Calculated properties

Crystal, Symmetry, System, measured, Theory, Remark, Result
manganese nickel oxide Mn5NiO8, No. 166, -, -, PBE, "not the ground state; doubtful: the run may have ended in a false, metastable or unconverged electronic or spin state", DOS within ~0.4 eV of E_F 0.758 states/eV per atom; spin polarisation in the vicinity of the Fermi level 28.10 %; largest single-site spin moment (m_max) 4.202 Bohr magnetons
titanium tin selenide TiSnSe4, -, "2D sheet, ε_biax = +1% in plane", -, PET-MAD-S 1.6 (machine-learned potential), -, E_strained − E_unstrained 1.872 meV per atom; average in-plane stress (tensile positive) 0.740 N/m
CdS5SeZn5, No. 156, (11-20)-plane biaxial strain: -2%, -, PBE, -, lattice constant a 3.889 Å; lattice parameter c 19.00 Å; ρ_calc 4.443 g/cm3; average nearest-neighbor distance 2.356 Å; minimum distance from Se to its nearest neighbors 2.421 Å; longest Se bond length in the first coordination shell 2.447 Å
yttrium scandium indium nitride Y2ScInN4, No. 12, +1.2% axial strain in the [001] direction, -, LDA, -, volume 12.8 A^3/atom
NiAs-type PtSb, No. 194, (11-20)-plane biaxial strain: +1%, -, PBE, -, lowest ω_opt(Γ) (< 0 if imaginary) 47.07 cm⁻¹
molybdenum vanadium sulfide MoVS4, No. 187, (0001)-plane biaxial strain: +0.5%, -, PBE+D3(BJ), -, DOS within ~0.2 eV of E_F 0.298 states/eV per atom; spin polarisation in the vicinity of the Fermi level -41.33 %; largest single-site spin moment (m_max) 0.693 Bohr magnetons
BiFeO3, R3c, "+1.5% biaxial strain in the (0001) plane, other dimensions held", -, MACE-MPA-0 (machine-learned potential), not the ground state, E_strained − E_unstrained 5.632 meV per atom; mean biaxial stress (tension positive) 4.411 GPa
Pb3S2SnTe2, No. 123, -, -, PET-OMat-S (machine-learned potential), -, c44 12.24 GPa; Poisson's ratio (Voigt–Reuss–Hill average) 0.297; longitudinal sound velocity v_l (polycrystalline) 3.295 km s⁻¹; isotropic aggregate V_S 1.769 km s⁻¹; elastic Debye temperature θ_D 187.1 K
intermetallic HfZrTi2W8, No. 156, (0001)-plane biaxial strain: -1.2%, -, r2SCAN, -, calculated E_g 0.00 eV
GeNi3Pd3Si2, No. 174, (0001)-plane biaxial strain: +1.6%, -, PBEsol, -, lattice constant a 6.248 Å; lattice parameter c 3.382 Å; ρ_calc 9.065 g/cm3; average nearest-neighbor distance 2.380 Å; minimum distance from Si to its nearest neighbors 2.314 Å; longest Si bond length in the first coordination shell 2.489 Å
intermetallic CoCuAl5, No. 8, (010)-plane biaxial strain: +0.5%, -, PBEsol, -, lattice constant a 8.816 Å; unit-cell parameter b 2.780 Å; lattice parameter c 8.072 Å; ρ_calc 4.326 g/cm3; average nearest-neighbor distance 2.535 Å; minimum distance from Al to its nearest neighbors 2.472 Å
rubidium potassium rhenium arsenide RbKRe4As4, No. 12, (010)-plane biaxial strain: +1%, -, LDA, -, longest Re bond length in the first coordination shell 2.825 Å
ScGe2SbSe5, P3m1, -, -, SCAN, doubtful: it includes the strain energy of another functional's geometry, ΔH_f -0.66 eV per atom
Mg3SeTe2, C2/m, -, -, r2SCAN, doubtful, CBM effective mass 0.25 m_e
As2In3Sb, No. 156, -, -, PBEsol, -, ΔH_f -0.13 eV per atom
yttrium gallium aluminum nitride YGaAlN3, No. 156, -, -, PBEsol, doubtful: the cell is unstable against strain in DFT, c44 79.20 GPa
potassium tin chloride KSn2Cl5, No. 140, under 2 GPa pressure, -, PBE, -, static k value 46.4
GeO6Zr2, No. 139, keeping the NbZr2O6 lattice, -, PBE, doubtful, DOS within ~0.2 eV of E_F 0.030 states/eV per atom
cadmium mercury bromide CdHgBr4, No. 115, "(001) biaxial strain, ε_∥ = +1.5%, ε_⊥ = 0", -, GW (G0W0 from PBE), -, calculated E_g 3.19 eV
L12 Fe3Ga, -, -, volume = 12.45 Å³/atom (diffraction), WC, -, volume 11.8 A^3/atom
BaSnZr2O6, P4/mmm, -, -, HSE06@PBE, -, calculated E_g 4.25 eV
AlCNa3Se, No. 46, (001)-plane biaxial strain: +1%, -, PBEsol, -, lattice constant a 5.789 Å; unit-cell parameter b 12.81 Å; lattice parameter c 6.530 Å; ρ_calc 2.564 g/cm3; average nearest-neighbor distance 2.433 Å; minimum distance from Se to its nearest neighbors 2.699 Å
magnesium lanthanum yttrium oxide MgLaYO4, No. 107, -, -, r2SCAN, -, calculated E_g 3.25 eV
vanadium tin sulfide VSnS4, -, "2D sheet, ε_biax = +0.75% in plane", -, LDA, -, net spin moment 0.04 μB/atom
Sb4As3I3, C2/m, -1% biaxial strain in the (001) plane, -, LDA, -, DOS within ~0.2 eV of E_F 0.448 states/eV per atom; E_strained − E_unstrained 1.116 meV per atom; mean biaxial stress (tension positive) -0.547 GPa
strontium cobalt vanadium oxide Sr3CoV2O9, No. 164, -, -, PBE+U, -, largest single-site spin moment (m_max) 2.690 Bohr magnetons
CCu4O6Si, No. 5, -, -, MACE-MPA-0 (machine-learned potential), -, volume 14.9 A^3/atom
magnesium zinc tin oxide MgZnSn2O6, No. 146, -, -, rigid-ion Morse (force field), -, c44 47.26 GPa; Poisson's ratio (Voigt–Reuss–Hill average) 0.311; longitudinal sound velocity v_l (polycrystalline) 6.160 km s⁻¹; isotropic aggregate V_S 3.223 km s⁻¹; elastic Debye temperature θ_D 477.8 K
ClGe4H4N, -, 2D sheet, -, r2SCAN, doubtful, electron affinity χ 3.23 eV
C3GeSn4, No. 156, -, -, rev-vdW-DF2, -, volume 19.0 A^3/atom
manganese niobium arsenide MnNbAs2, No. 164, -, -, PBE, doubtful: it relaxed to a cell whose proportions differ from the given one's by over 8%, net spin moment 0.87 μB/atom
C15 Au2Bi, -, -, -, revPBE, -, DOS within ~0.2 eV of E_F 0.239 states/eV per atom